Calculated properties

With vdW-DF, we obtain for ScGe2SbTe5 (P3m1) a volume per atom of 32.6 Å³/atom.
Calculations on SnGe3Si8 (P3m1) with B3LYP (remark: doubtful: the step to a band edge, which was taken from another method's bands, may not hold here) yield a theoretical energy gap of 1.20 eV.
Calculations on Zn5Ga (P-6m2) (-3% uniaxial strain along [1-100]) with WC yield a volume per atom of 14.2 Å³/atom.
Calculations on Sc5AlN6 (R3) (fixed Ga5AlN6 cell) with HSEsol yield a theoretical minimum direct band gap of 4.580 eV.
With MACE-MPA-0 (machine-learned potential), we obtain for Eu3O2S (P-3m1) a volume per atom of 19.1 Å³/atom.
With PBE+D3(BJ), we obtain for defect chalcopyrite CdIn2Te4 a volume per atom of 35.2 Å³/atom. When CdIn2Te4 (I-4) is measured, the volume is 34.10 Å³/atom (diffraction).
With PBE, we obtain for YGaSc2Al2N6 (C2) (P = 4 GPa) a maximum distance from Y to its first-shell neighbors of 2.344 Å and a relative volume variation of -2.322 %.
With PBEsol, we obtain for Cs2LiInBr6 (Fm-3m) (P = 1.5 GPa) a unit cell dimension a of 10.59 Å, a density ρ of 4.854 g/cm³, an average nearest-neighbor distance of 2.863 Å and a mean Li-site bond distance (CN = 6) of 2.642 Å.